| compound | space group | system | theory | result | measured |
|---|---|---|---|---|---|
| Re3B | Cmcm | -1% uniaxial strain along [100] | PBEsol | unit-cell edge length a 2.853 Å; b 9.368 Å; unit-cell edge length c 7.304 Å; density ρ 19.37 g/cm^3; ⟨dNN⟩ 2.218 Å; shortest center-to-vertex distance in the B coordination polyhedron 2.205 Å | Re3B (Cmcm): a = 2.89, b = 9.313, c = 7.258 Å (diffraction, on the paper's own axes); unstrained Re3B (Cmcm): density = 19.4 g/cm³ |
| BiSbSeTe2 | Cm | - | PET-MAD-S 1.6+D3(BJ) (machine-learned potential) | wavenumber of the lowest-lying optical phonon at the Brillouin zone centre (negative if imaginary) 33.80 cm⁻¹ | - |